DFT results

When GaSb is calculated with DFT-LDA, the volume per atom is 28 Å3/atom.

We ran DFT (PBE) on Na2Te [Fm-3m] and found that its volume per atom is 33 Å3/atom. Experimentally, Na2Te (Fm-3m) has a volume of 32.42 Å³/atom (diffraction).

We ran MACE-MPA-0 (machine-learned potential) on NiRhAl [P3m1] and found that its volume per atom is 13 Å3/atom.

When rock-salt TiN [Fm-3m] (at 1.5 GPa) is calculated with MEAM (force field), the volume per atom is 9 Å3/atom. Measurements on TiN (Fm-3m) at ambient pressure find a volume of 9.49 Å³/atom (diffraction).

We ran revPBE on O3-NaRhO2 [R-3m] (-4.5% biaxial strain in the (0001) plane) and found that its volume per atom is 11 Å3/atom. Measurements on unstrained NaRhO2 (R-3m) find a volume of 10.75 Å³/atom (diffraction).

We ran DFT (PBEsol) on rocksalt SrO [Fm-3m] and found that its volume per atom is 17 Å3/atom. As measured, it has a volume of 17.19 Å³/atom (298 K, diffraction).

We ran WC on Cu3In2GaO6 [C2/m] and found that its volume per atom is 13 Å3/atom.

When AlBNP [P3m1] (uniaxially strained by -0.5% along [11-20]) is calculated with DFT (PBE), the volume per atom is 12 Å3/atom.

When In3GaN4 [R-3m] is calculated with GFN1-xTB (tight binding), the volume per atom is 13 Å3/atom.

We ran DFT (PBEsol) on wurtzite CdS and found that its volume per atom is 25 Å3/atom. Experiment gives CdS (P63mc) a volume of 25.12 Å³/atom (diffraction).

We ran DFT (PBEsol) on B1 LuS and found that its volume per atom is 19 Å3/atom. Experimentally, it has a volume of 19.21 Å³/atom (diffraction).

We ran DFT (PBE) on AlSb and found that its volume per atom is 31 Å3/atom. In experiments on it, the volume is 28.86 Å³/atom (diffraction).

When WC-type ZrTe is calculated with r²SCAN+SOC, the volume per atom is 24 Å3/atom. Experimentally, it has a volume of 23.68 Å³/atom (diffraction).

We ran DFT (PBEsol) on shandite-type Ni3Sn2S2 [R-3m] (-1.2% uniaxial strain along [0001]) and found that its volume per atom is 16 Å3/atom. Experimentally, unstrained Ni3Sn2S2 (R-3m) has a volume of 16.25 Å³/atom (diffraction).

We ran DFT-LDA on scheelite SrWO4 [I41/a] and found that its volume per atom is 14 Å3/atom.

We ran DFT (PBE) on PbTiO3 [P4mm] (under biaxial strain of +1.5% in the (001) plane) (remark: doubtful: it relaxed to a cell whose proportions differ from the given one's by over 8%) and found that its volume per atom is 14 Å3/atom. Experimentally, unstrained PbTiO3 (P4mm) has a volume of 12.66 Å³/atom (90 K, diffraction).

We ran PET-MAD-S 1.6 (machine-learned potential) on GaAl2P3 [P3m1] and found that its volume per atom is 20 Å3/atom.

We ran PBEsol+D3 on zincblende ZnS [F-43m] (under biaxial strain of +1% in the (001) plane) and found that its volume per atom is 19 Å3/atom. Experiment gives unstrained ZnS (F-43m) a volume of 19.78 Å³/atom (diffraction).

When body-centered tetragonal In is calculated with PET-MAD-S 1.6 (machine-learned potential), the volume per atom is 26 Å3/atom. In the lab, it shows a volume of 26.02 Å³/atom (diffraction).

When Mg3CdO4 [Pm-3m] is calculated with DFT (PBEsol), the volume per atom is 11 Å3/atom.

We ran DFT (PBE) on perovskite KVF3 [Pm-3m] (remark: not the ground state) and found that its volume per atom is 15 Å3/atom. As measured, it has a volume of 14.10 Å³/atom (diffraction).

We ran revTPSS on rocksalt BaSe and found that its volume per atom is 36 Å3/atom. As measured, it has a volume of 35.94 Å³/atom (diffraction).

When InGa2P3 [I-4m2] is calculated with DFT-LDA, the volume per atom is 21 Å3/atom.

When GaAs (external pressure of 1 GPa) is calculated with PBE+D3, the volume per atom is 23 Å3/atom. In experiments on GaAs (F-43m) at ambient pressure, the volume is 22.59 Å³/atom (diffraction).